formula & symmetry & theory & result & lab value \\
\hline
Li2SrSbH & Cmcm & r²SCAN shifted to the HSE06 gap & refractive index at long wavelengths 2.68; electronic permittivity 7.20; refractive index at 589 nm 3.17; birefringence at long wavelengths 0.114; birefringence at 589 nm 0.315; onset of direct absorption at 1 per μm 1.98 eV & - \\
C13H9ClO2 & P-1 & r²SCAN+rVV10 shifted to the HSE06 gap & refractive index at long wavelengths 1.81; electronic permittivity 3.26; refractive index at 589 nm 1.86; birefringence at long wavelengths 0.325; birefringence at 589 nm 0.368; Abbe number 22 & - \\
K3NaAg2P2 & Pm & r²SCAN+rVV10 shifted to the HSE06 gap & refractive index at long wavelengths 2.61; electronic permittivity 6.81; refractive index at 589 nm 3.47; birefringence at long wavelengths 0.512; birefringence at 589 nm 1.558; onset of direct absorption at 1 per μm 2.03 eV & - \\
Li2Mn3PuS6 & C2/m & r²SCAN shifted to the HSE06 gap & refractive index at long wavelengths 3.11; electronic permittivity 9.67; refractive index at 589 nm 2.78; birefringence at long wavelengths 0.188; birefringence at 589 nm 0.224; onset of direct absorption at 1 per μm 1.24 eV & - \\
BaLa2CuO5 & I4/mcm & r²SCAN shifted to the HSE06 gap & refractive index at long wavelengths 2.05; electronic permittivity 4.22; refractive index at 589 nm 2.12; birefringence at long wavelengths 0.058; birefringence at 589 nm 0.081; onset of direct absorption at 1 per μm 3.27 eV & - \\
KTl2SeF & P2_1/m & r²SCAN+rVV10 shifted to the HSE06 gap & refractive index at long wavelengths 2.63; electronic permittivity 6.94; refractive index at 589 nm 3.22; birefringence at long wavelengths 0.411; birefringence at 589 nm 0.779; onset of direct absorption at 1 per μm 2.20 eV & - \\
C8H5N4NaO4 & P-1 & r²SCAN+rVV10 shifted to the HSE06 gap & refractive index at long wavelengths 1.85; electronic permittivity 3.44; refractive index at 589 nm 2.12; birefringence at long wavelengths 0.643; birefringence at 589 nm 1.124; onset of direct absorption at 1 per μm 2.45 eV & - \\
LaAlO3 & Imma & r²SCAN shifted to the HSE06 gap & refractive index at long wavelengths 2.03; electronic permittivity 4.10; refractive index at 589 nm 2.06; birefringence at long wavelengths 0.014; birefringence at 589 nm 0.015; Abbe number 45 & LaAlO3 (R-3c): refractive index 2 (at 1240 nm, spectroscopic ellipsometry); LaAlO3 (phase not stated): electronic permittivity 4 \\
AgCr(SeO3)2 & Pna2_1 & r²SCAN+U shifted to the HSE06 gap & refractive index at long wavelengths 2.00; electronic permittivity 3.99; refractive index at 589 nm 2.05; birefringence at long wavelengths 0.075; birefringence at 589 nm 0.085; Abbe number 29 & - \\
CaGaSbO5 & C2/c & r²SCAN shifted to the HSE06 gap & refractive index at long wavelengths 1.81; electronic permittivity 3.29; refractive index at 589 nm 1.84; birefringence at long wavelengths 0.031; birefringence at 589 nm 0.031; Abbe number 43 & - \\
KRhSeS & R3m & r²SCAN shifted to the HSE06 gap & refractive index at long wavelengths 2.90; electronic permittivity 8.41; refractive index at 589 nm 3.46; birefringence at long wavelengths 0.560; birefringence at 589 nm 0.804; onset of direct absorption at 1 per μm 2.22 eV & - \\
Nd2(XeF2)5(AsF6)6 & C2/m & r²SCAN+rVV10 shifted to the HSE06 gap & refractive index at long wavelengths 1.50; electronic permittivity 2.25; refractive index at 589 nm 1.51; birefringence at long wavelengths 0.167; birefringence at 589 nm 0.180; Abbe number 52 & - \\
C20H24N4O6 & P-1 & r²SCAN+rVV10 shifted to the HSE06 gap & refractive index at long wavelengths 1.69; electronic permittivity 2.87; refractive index at 589 nm 1.73; birefringence at long wavelengths 0.274; birefringence at 589 nm 0.302; Abbe number 30 & - \\
RbLiNpSe3 & P21/m & r²SCAN+rVV10 shifted to the HSE06 gap & refractive index at long wavelengths 2.26; electronic permittivity 5.13; refractive index at 589 nm 2.50; birefringence at long wavelengths 0.232; birefringence at 589 nm 0.422; onset of direct absorption at 1 per μm 2.21 eV & - \\
C14H18ClN3O4 & P-1 & r²SCAN+rVV10 shifted to the HSE06 gap & refractive index at long wavelengths 1.84; electronic permittivity 3.38; refractive index at 589 nm 1.95; birefringence at long wavelengths 0.551; birefringence at 589 nm 0.725; Abbe number 8.0 & - \\
CsMo(AsO4)2 & P-1 & r²SCAN+U shifted to the HSE06 gap & refractive index at long wavelengths 1.91; electronic permittivity 3.65; refractive index at 589 nm 1.91; birefringence at long wavelengths 0.072; birefringence at 589 nm 0.322; onset of direct absorption at 1 per μm 1.86 eV & - \\
SnB2S4 & P21/c & r²SCAN shifted to the HSE06 gap & refractive index at long wavelengths 2.67; electronic permittivity 7.15; refractive index at 589 nm 2.90; birefringence at long wavelengths 0.065; birefringence at 589 nm 0.079; onset of direct absorption at 1 per μm 2.81 eV & - \\
ScCrTaO6 & P4_2nm & r²SCAN+U shifted to the HSE06 gap & refractive index at long wavelengths 2.46; electronic permittivity 6.04; refractive index at 589 nm 2.92; birefringence at long wavelengths 0.077; birefringence at 589 nm 0.295; onset of direct absorption at 1 per μm 1.73 eV & - \\
C6H12CaO14P2 & P-1 & r²SCAN+rVV10 shifted to the HSE06 gap & refractive index at long wavelengths 1.61; electronic permittivity 2.61; refractive index at 589 nm 1.64; birefringence at long wavelengths 0.236; birefringence at 589 nm 0.265; Abbe number 37 & - \\
CsPuNbO6 & Imma & r²SCAN shifted to the HSE06 gap & refractive index at long wavelengths 2.20; electronic permittivity 4.85; refractive index at 589 nm 2.38; birefringence at long wavelengths 0.039; birefringence at 589 nm 0.169; onset of direct absorption at 1 per μm 2.28 eV & - \\
CuMgPt2O6 & Cmmm & r²SCAN shifted to the HSE06 gap & refractive index at long wavelengths 2.51; electronic permittivity 6.32; refractive index at 589 nm 2.68; birefringence at long wavelengths 0.103; birefringence at 589 nm 0.132; onset of direct absorption at 1 per μm 2.68 eV & - \\
TlZnSbCl6 & P312 & r²SCAN+rVV10 shifted to the HSE06 gap & refractive index at long wavelengths 2.02; electronic permittivity 4.06; refractive index at 589 nm 2.10; birefringence at long wavelengths 0.023; birefringence at 589 nm 0.022; Abbe number 16 & - \\
Na5CeSe4 & Immm & r²SCAN+rVV10 shifted to the HSE06 gap & refractive index at long wavelengths 1.93; electronic permittivity 3.73; refractive index at 589 nm 1.99; birefringence at long wavelengths 0.044; birefringence at 589 nm 0.051; Abbe number 21 & - \\
Tb5DyN6 & C2/m & r²SCAN shifted to the HSE06 gap & refractive index at long wavelengths 3.18; electronic permittivity 10.1; refractive index at 589 nm 2.88; birefringence at long wavelengths 0.000; birefringence at 589 nm 0.008; onset of direct absorption at 1 per μm 1.18 eV & - \\
RbGa(NH2)4 & P4/n & r²SCAN+rVV10 shifted to the HSE06 gap & refractive index at long wavelengths 1.68; electronic permittivity 2.81; refractive index at 589 nm 1.70; birefringence at long wavelengths 0.003; birefringence at 589 nm 0.001; Abbe number 46 & - \\
TlCuPO4 & C2/c & r²SCAN shifted to the HSE06 gap & refractive index at long wavelengths 1.88; electronic permittivity 3.52; refractive index at 589 nm 1.93; birefringence at long wavelengths 0.125; birefringence at 589 nm 0.150; Abbe number 19 & - \\
C8H4K2O4 & P21/c & r²SCAN+rVV10 shifted to the HSE06 gap & refractive index at long wavelengths 1.72; electronic permittivity 2.96; refractive index at 589 nm 1.76; birefringence at long wavelengths 0.281; birefringence at 589 nm 0.316; Abbe number 24 & - \\
Na3EuTi2Nb2O12 & P1 & r²SCAN shifted to the HSE06 gap & refractive index at long wavelengths 2.09; electronic permittivity 4.36; refractive index at 589 nm 2.15; birefringence at long wavelengths 0.069; birefringence at 589 nm 0.078; Abbe number 23 & - \\
Na2HgThS4 & P2/m & r²SCAN shifted to the HSE06 gap & refractive index at long wavelengths 2.41; electronic permittivity 5.79; refractive index at 589 nm 2.59; birefringence at long wavelengths 0.227; birefringence at 589 nm 0.298; onset of direct absorption at 1 per μm 2.72 eV & - \\
C6H8N4O6S2 & C2/c & r²SCAN+rVV10 shifted to the HSE06 gap & refractive index at long wavelengths 1.74; electronic permittivity 3.02; refractive index at 589 nm 1.77; birefringence at long wavelengths 0.277; birefringence at 589 nm 0.299; Abbe number 35 & - \\
ZnSbF5 & Cc & r²SCAN shifted to the HSE06 gap & refractive index at long wavelengths 1.62; electronic permittivity 2.63; refractive index at 589 nm 1.65; birefringence at long wavelengths 0.054; birefringence at 589 nm 0.059; Abbe number 35 & - \\
K3CoF6 & C2/m & r²SCAN+U shifted to the HSE06 gap & refractive index at long wavelengths 1.45; electronic permittivity 2.11; refractive index at 589 nm 1.47; birefringence at long wavelengths 0.016; birefringence at 589 nm 0.017; Abbe number 45 & - \\